First-principles data

Compound; Space group; Theory; Remark; Highest zone-center phonon [cm⁻¹]; observed
orthorhombic MgZn5S6; C222; PET-MAD-S 1.6 (machine-learned potential); without LO-TO splitting; 378; -
monoclinic CdSnZn2O4; P2/m; MACE-MPA-0 (machine-learned potential); without LO-TO splitting; 444; -
monoclinic bismuth niobate; P2/c; SevenNet-0 (machine-learned potential); without LO-TO splitting; 709; BiNbO4 (Pnna): highest zone-centre phonon = 894 cm⁻¹ (powder, Raman scattering at room temperature)
tetragonal Pb4HgS5; I4; PET-OMAD-S (machine-learned potential); without LO-TO splitting; 218; -
orthorhombic YIn2Ga2As5; Immm; MACE-MPA-0 (machine-learned potential); without LO-TO splitting; 197; -
orthorhombic Al2NP; Pmma; rev-vdW-DF2; without LO-TO splitting; 747; -
tetragonal LaPt3Ge; P4mm; HISS; without LO-TO splitting; 289; -
HgBiP; R3m; SevenNet-0 (machine-learned potential); "doubtful: it relaxed to a cell whose proportions differ from the given one's by over 8%; without LO-TO splitting"; 276; -